Calculated properties

Formula  Symmetry  Method  Spin polarisation near the Fermi level [%]  Largest single-site spin moment (m_max) [Bohr magnetons]  experimental value
orthorhombic MnCoSi  Pnma  DFT-PBEsol  -17.99  2.717  ordered moment = 2.6 μB (for Mn, 4.2 K, neutron diffraction)